{"formula": "MoSnO4", "sg": "No. 198", "case": "(001)-plane biaxial strain: -1.5%", "xc": "r²SCAN", "volume [Å³/atom]": 16.0}
{"formula": "aluminum nitride", "sg": "No. 160", "case": "uniaxial [0001] strain of -0.8%", "xc": "PBEsol", "energy relative to the unstrained cell [meV/atom]": 0.818, "uniaxial stress, positive in tension [GPa]": -3.059}
{"formula": "Cu2Ga2Se3Te", "sg": "No. 5", "case": "[100], [010] shear strain component = +1.2%", "xc": "PBEsol", "lowest optical phonon at the zone centre (negative if imaginary) [cm⁻¹]": 60.06}
{"formula": "CuAu-ordered GaAlN2", "case": "under 7.5 GPa", "xc": "r²SCAN", "lattice constant a [Å]": 3.106, "lattice constant c [Å]": 4.371, "density [g/cm³]": 4.912, "mean distance to the nearest neighbour [Å]": 1.885, "shortest distance from N to its first shell of neighbours [Å]": 1.870, "longest distance from N to its first shell of neighbours [Å]": 1.929}
{"formula": "Al5P3Sb2", "sg": "No. 44", "xc": "r²SCAN", "energy of formation [eV/atom]": -0.50}
{"formula": "Ti3Ru", "sg": "No. 63", "xc": "rVV10", "computed band gap [eV]": 0.00}
{"formula": "Pb4Bi2O", "sg": "No. 139", "xc": "MACE-MPA-0 (machine-learned potential)", "remark": "without LO-TO splitting", "top optical phonon [cm-1]": 82}
{"formula": "BaCdCO3F2", "sg": "P63/m", "xc": "SevenNet-0 (machine-learned potential)", "shear modulus (Hill average) [GPa]": 19.96, "Young's modulus (Hill average) [GPa]": 52.50, "elastic constant C11 [GPa]": 95.44, "elastic constant C12 [GPa]": 53.12, "elastic constant C13 [GPa]": 23.41, "elastic constant C33 [GPa]": 59.54}
{"formula": "calcium molybdate", "sg": "No. 141", "xc": "r²SCAN", "volume [Å³/atom]": 15.0, "experimental value": "CaMoO4 (I41/a): volume = 12.98 Å³/atom (diffraction)"}
{"formula": "WNi2Ag", "sg": "No. 123", "xc": "PBEsol", "bulk modulus [GPa]": 205}
{"formula": "NiPdCu8In2", "sg": "No. 71", "xc": "HSEsol", "computed band gap [eV]": 0.00}
{"formula": "KBiF4", "sg": "No. 123", "xc": "M11-L", "mean electron mass [m_e]": 0.60}
{"formula": "TaNbMo2", "sg": "Pm", "xc": "OFR2", "density of states within about 0.2 eV of the Fermi level [states/eV per atom]": 0.661, "mean Fermi velocity [10⁵ m/s]": 6.014}
{"formula": "Mg6AlIn", "sg": "No. 123", "xc": "PBEsol", "remark": "without LO-TO splitting", "top optical phonon [cm-1]": 257}
{"formula": "Pt7Ni2", "sg": "No. 162", "case": "under 7.5 GPa", "xc": "BEEF-vdW", "density of states within about 0.2 eV of the Fermi level [states/eV per atom]": 1.546, "spin polarisation near the Fermi level [%]": -45.84, "largest spin moment on one atom [μB]": 0.908}
{"formula": "orthorhombic Sb2Se3", "sg": "Pnma", "xc": "r2SCAN+D4", "computed band gap [eV]": 1.13, "experimental value": "band gap = 1.2 eV (orthorhombic)"}
{"formula": "TiTaMnNi", "sg": "F-43m", "case": "+1% biaxial strain in the (001) plane, other dimensions held", "xc": "HSE06", "remark": "without LO-TO splitting", "top optical phonon [cm-1]": 260}
{"formula": "Cu2HgSiSTe2Se", "sg": "No. 8", "xc": "r²SCAN", "volume [Å³/atom]": 24.5}
{"formula": "LuScGa4S8", "sg": "C2/m", "xc": "PET-MAD-S 1.6 (machine-learned potential)", "energy of formation [eV/atom]": -1.18}
{"formula": "Ag2Te2Se", "sg": "No. 12", "case": "[100], [010] shear strain component = +3.6%", "xc": "r²SCAN", "remark": "without LO-TO splitting", "top optical phonon [cm-1]": 187}
{"formula": "FeNi4", "sg": "No. 71", "case": "(100)-plane biaxial strain: +3%", "xc": "r²SCAN", "longest distance from Ni to its first shell of neighbours [Å]": 2.602, "strain normal to the (100) plane [%]": -1.661}
{"formula": "SnGeSeTe", "sg": "No. 31", "xc": "r2SCAN+rVV10", "energy of formation [eV/atom]": -0.24}
{"formula": "K2NaInI4", "sg": "No. 10", "case": "+1.5% strain along the [010] axis, no transverse cell relaxation", "xc": "HSE06", "computed band gap [eV]": 3.50}
{"formula": "Bi2Sb4O8Se", "sg": "P-1", "xc": "PBEsol", "static permittivity": 34.6}
{"formula": "CaZn3SeTe3", "sg": "No. 160", "case": "(0001)-plane biaxial strain: -1.6%", "xc": "MACE-MPA-0 (machine-learned potential)", "volume [Å³/atom]": 30.8}
{"formula": "Ge2Sn2SSe3", "sg": "Pmm2", "xc": "r²SCAN", "remark": "without LO-TO splitting", "top optical phonon [cm-1]": 227}
{"formula": "InGa2BSb4", "sg": "No. 6", "case": "+3% equibiaxial strain in (001), other strain components zero", "xc": "r²SCAN", "mean distance to the nearest neighbour [Å]": 2.546, "shortest distance from In to its first shell of neighbours [Å]": 2.771, "longest distance from In to its first shell of neighbours [Å]": 2.834}
{"formula": "Y2AgAuTe", "sg": "No. 187", "xc": "PBEsol", "bulk modulus [GPa]": 73}
{"formula": "Eu2FeH6", "sg": "No. 225", "xc": "PBEsol+U", "computed band gap [eV]": 1.03}
{"formula": "In4NAs2P", "sg": "No. 160", "xc": "PBEsol", "energy of formation [eV/atom]": 0.01}
{"formula": "IrPdCuGa", "sg": "No. 216", "case": "(001)-plane biaxial strain: +2%", "xc": "r²SCAN", "computed band gap [eV]": 0.00}
{"formula": "PtCoNi2Si2", "sg": "P4mm", "case": "on the lattice of PtPdNi2Si2", "xc": "HSE06", "net moment [μB/atom]": 0.18}